DFT results

formula & symmetry & method & bulk modulus B [GPa] & observed \\
\hline
pyrochlore Ho2O7Ti2 & - & DFT-r2SCAN & 210 & bulk modulus = 213 GPa (high-pressure X-ray diffraction) \\
Ca2GeO4 & Imma, No. 74 & DFT-r2SCAN & 126 & - \\
Cu2BeGeSe4 & I-42m & DFT-r2SCAN & 72 & - \\
Au3Mg & P63/mmc, No. 194 & DFT-r2SCAN & 126 & - \\
AgCl6Rb2Rh & P-3m1, No. 164 & r2SCAN+rVV10 & 15 & - \\
Au3Ca2Y & Cmcm, No. 63 & r2SCAN+rVV10 & 64 & - \\
CoN2Zr4 & Cmcm, No. 63 & DFT-r2SCAN & 178 & - \\
C6F12Te2 & P21/c, No. 14 & DFT-r2SCAN & 6 & - \\
Cs2Sb3Te6 & C2/m, No. 12 & r2SCAN+rVV10 & 23 & - \\
AlMg & P4/mmm, No. 123 & r2SCAN+rVV10 & 61 & - \\
Ag2Au9In & C2/m, No. 12 & DFT-r2SCAN & 137 & - \\
BaClO2Sb & Cmcm, No. 63 & DFT-r2SCAN & 48 & - \\
Ca4InRh & P-1, No. 2 & DFT-r2SCAN & 30 & - \\
B3Mo7 & P63mc, No. 186 & DFT-r2SCAN & 290 & - \\
cubic MgO2 & - & DFT-r2SCAN & 143 & - \\
Cu2SnTe4Tl2 & Fmm2, No. 42 & DFT-r2SCAN & 29 & - \\